DFT results

## magnesium cadmium zinc selenide MgCd2Zn2Se5 (space group R3m), on the lattice of MgCd2Zn2S5
r2SCAN0 results
theoretical direct gap E_g,dir: 3.337 eV

## Ta-Ir-Au-Ni compound TaIrAuNi (space group I-4m2)
PBEsol results
θ_D^el: 341.5 K

## ytterbium tungsten oxide YbWO4 (space group Cmmm)
HSE06 results
ΔH_f: -2.37 eV per atom

## In2AlGaS4 (space group P1)
PET-OMat-S (machine-learned potential) results
G_VRH: 9.59 GPa
Young's modulus (Voigt–Reuss–Hill average): 22.91 GPa
VRH Poisson's ratio: 0.195
speed of sound (longitudinal, polycrystalline): 2.681 km/s
transverse sound velocity v_t of the polycrystalline aggregate: 1.651 km/s
θ_D^el: 181.2 K

## scandium titanium phosphide ScTiP (space group P4/nmm)
TPSS results
DOS within ~0.2 eV of E_F: 0.921 states/eV per atom

## CdZn3Hg2S5Se (space group Cm), on the lattice of MgZn3Hg2S5Se
r2SCAN+rVV10 results
theoretical energy gap: 0.88 eV

## GaB2As2Sb (space group Imm2)
r2SCAN results
ΔH_f: 0.09 eV per atom

## MgLuNi2P2 (space group P-3m1), on the lattice of MgLaNi2P2
r2SCAN results
(ρλ)_c: 18.13 10⁻¹⁶ Ω m²

## CdSiAs2 (space group P-4m2)
PET-OMAD-S (machine-learned potential) results
volume per atom: 23.9 A^3/atom

## CaPtSiN (space group P4/nmm)
HSE06 results
theoretical energy gap: 0.00 eV

## platinum cobalt oxide PtCoO2 (space group R-3m), +3% biaxial strain in the (10-10) plane
HSE06 results
theoretical energy gap: 0.00 eV
observed: unstrained PtCoO2 (delafossite 3R, R-3m): band gap 0 eV (metallic, no gap)

## Hg2SnSiAs4 (space group I-4), +1% biaxial strain in the (001) plane
PBEsol results
remark: without LO-TO splitting
highest optical phonon frequency at Γ: 354 cm^-1